{"compound": "1T-titanium diselenide", "space_group": "P3̄m1", "method": "PBE+D3(BJ)", "density of states within about 0.2 eV of the Fermi level [states/eV per atom]": 0.313, "mean Fermi velocity [10⁵ m/s]": 4.198}
{"compound": "MnFe₂(0001)", "space_group": "P3̄m1", "system": "9.7 Å thick film", "method": "DFT-PBE", "remark": "doubtful", "density of states within about 0.2 eV of the Fermi level [states/eV per atom]": 1.231, "spin polarisation near the Fermi level [%]": -12.27, "largest spin moment on one atom [μB]": 2.719}
{"compound": "NiCu6", "system": "(001) film, about 8 Å thick ({311} on the underlying cubic axes), with Ag for the outermost Cu", "method": "DFT-PBEsol", "density of states within about 0.2 eV of the Fermi level [states/eV per atom]": 0.419}
{"compound": "VSi₂ (vanadium disilicide)", "system": "film, in (001) orientation,, t ≈ 10 Å, outermost V atoms replaced with Hf", "method": "rVV10", "density of states within about 0.2 eV of the Fermi level [states/eV per atom]": 0.607}
{"compound": "FeCoNi(100)", "space_group": "I4mm", "system": "4.9 Å thick film", "method": "DFT-PBEsol", "density of states within about 0.2 eV of the Fermi level [states/eV per atom]": 1.209, "spin polarisation near the Fermi level [%]": -69.38, "largest spin moment on one atom [μB]": 2.789}
{"compound": "2H-TaS2", "space_group": "P63/mmc", "system": "sheet, 1 layer", "method": "LDA (VWN)", "density of states within about 0.2 eV of the Fermi level [states/eV per atom]": 0.754}
{"compound": "ReSTe", "space_group": "R3m", "system": "freestanding sheet, 2 ML", "method": "DFT-PBEsol", "density of states within about 0.2 eV of the Fermi level [states/eV per atom]": 0.799}
{"compound": "orthorhombic platinum silicide(100)", "system": "11.1 Å thick film", "method": "DFT-PBEsol", "density of states within about 0.2 eV of the Fermi level [states/eV per atom]": 0.277}
{"compound": "Co2NiSi6", "space_group": "Immm", "system": "(100) surface, 7.6 Å film", "method": "DFT (LDA)", "density of states within about 0.2 eV of the Fermi level [states/eV per atom]": 0.554}
{"compound": "Pd2GeSi", "space_group": "Pmn21", "system": "(100) surface, 3.5 Å film", "method": "rev-vdW-DF2", "density of states within about 0.2 eV of the Fermi level [states/eV per atom]": 0.405}
{"compound": "HfNiSi₂(100)", "space_group": "Pmn2₁", "system": "7.7 Å thick film", "method": "DFT-r2SCAN", "density of states within about 0.2 eV of the Fermi level [states/eV per atom]": 0.348}
{"compound": "CsSi", "space_group": "Cmcm", "system": "(001) surface, 5.8 Å film", "method": "DFT-PBEsol", "density of states within about 0.2 eV of the Fermi level [states/eV per atom]": 1.023}
{"compound": "VS₂ (vanadium disulfide)", "space_group": "P3̄m1", "system": "freestanding sheet, 4 ML", "method": "PBE+D3(BJ)", "density of states within about 0.2 eV of the Fermi level [states/eV per atom]": 0.682}
{"compound": "Li2PdGa", "space_group": "F-43m", "method": "DFT-PBEsol", "density of states within about 0.2 eV of the Fermi level [states/eV per atom]": 0.358, "mean Fermi velocity [10⁵ m/s]": 8.609}
{"compound": "Sc₂YN₃", "space_group": "I4/mmm", "method": "DFT-PBEsol", "density of states within about 0.2 eV of the Fermi level [states/eV per atom]": 0.026}
{"compound": "Ru", "system": "(10-10) film, about 9 Å thick, with Mo for the outermost Ru", "method": "DFT-PBEsol", "density of states within about 0.2 eV of the Fermi level [states/eV per atom]": 1.053}
{"compound": "Ca2MgPdZn", "space_group": "Imm2", "system": "(100) surface, 6.5 Å film", "method": "DFT-PBEsol", "remark": "doubtful", "density of states within about 0.2 eV of the Fermi level [states/eV per atom]": 0.619}
{"compound": "FeB-type titanium monoboride(010)", "system": "6.1 Å thick film", "method": "DFT-r2SCAN", "density of states within about 0.2 eV of the Fermi level [states/eV per atom]": 0.585}
{"compound": "Mn2PAs", "space_group": "Pmc21", "system": "(010) surface, 5.9 Å film", "method": "DFT-PBEsol", "density of states within about 0.2 eV of the Fermi level [states/eV per atom]": 0.814, "spin polarisation near the Fermi level [%]": 8.02, "largest spin moment on one atom [μB]": 2.642}
{"compound": "fluorite-type cobalt disilicide(111)", "system": "9.2 Å thick film", "method": "DFT-PBEsol", "density of states within about 0.2 eV of the Fermi level [states/eV per atom]": 0.695}
{"compound": "Re₃Co", "space_group": "P6₃/mmc", "method": "DFT (LDA)", "density of states within about 0.2 eV of the Fermi level [states/eV per atom]": 0.875}
{"compound": "Nb₄C₂PS(112̄0)", "space_group": "P6̄m2", "system": "5.0 Å thick film", "method": "DFT-r2SCAN", "density of states within about 0.2 eV of the Fermi level [states/eV per atom]": 0.499}
{"compound": "Fe", "space_group": "Fm-3m", "method": "DFT-PBE", "remark": "doubtful", "density of states within about 0.2 eV of the Fermi level [states/eV per atom]": 1.606, "mean Fermi velocity [10⁵ m/s]": 3.769}
{"compound": "MnB", "system": "(001) film, about 8 Å thick, with Fe for the outermost Mn", "method": "DFT-r2SCAN", "density of states within about 0.2 eV of the Fermi level [states/eV per atom]": 0.392, "spin polarisation near the Fermi level [%]": -17.21, "largest spin moment on one atom [μB]": 2.543}
{"compound": "Mo (molybdenum)", "method": "DFT-PBEsol", "density of states within about 0.2 eV of the Fermi level [states/eV per atom]": 0.622, "mean Fermi velocity [10⁵ m/s]": 7.975}
{"compound": "MoRuGe₂(100)", "space_group": "P2₁", "system": "9.8 Å thick film", "method": "DFT-PBE", "density of states within about 0.2 eV of the Fermi level [states/eV per atom]": 0.766}
{"compound": "Au₄Ag(101̄1)", "space_group": "R3̄m", "system": "9.9 Å thick film", "method": "DFT-PBEsol", "density of states within about 0.2 eV of the Fermi level [states/eV per atom]": 0.304}
{"compound": "NiAs-type chromium(II) selenide", "method": "BLYP", "remark": "not the ground state", "density of states within about 0.2 eV of the Fermi level [states/eV per atom]": 0.539, "spin polarisation near the Fermi level [%]": 34.34, "largest spin moment on one atom [μB]": 3.850, "observed": "ordered moment = 2.9 μB (powder, for Cr, in the basal plane, neutron diffraction)"}
{"compound": "CoZn(101̄0)", "space_group": "P6₃/mmc", "system": "6.8 Å thick film", "method": "WC", "density of states within about 0.2 eV of the Fermi level [states/eV per atom]": 0.937, "spin polarisation near the Fermi level [%]": -60.61, "largest spin moment on one atom [μB]": 1.552}
{"compound": "NbC (niobium carbide)", "space_group": "F4̄3m", "method": "SCAN", "density of states within about 0.2 eV of the Fermi level [states/eV per atom]": 0.411, "mean Fermi velocity [10⁵ m/s]": 6.168}
{"compound": "RbNiFeAs₂(100)", "space_group": "I4̄m2", "system": "7.6 Å thick film", "method": "DFT (LDA)", "remark": "doubtful", "density of states within about 0.2 eV of the Fermi level [states/eV per atom]": 0.626}
{"compound": "ZrSeTe", "space_group": "P3m1", "system": "freestanding sheet, 5 ML", "method": "r2SCAN+D3(BJ)", "density of states within about 0.2 eV of the Fermi level [states/eV per atom]": 0.094}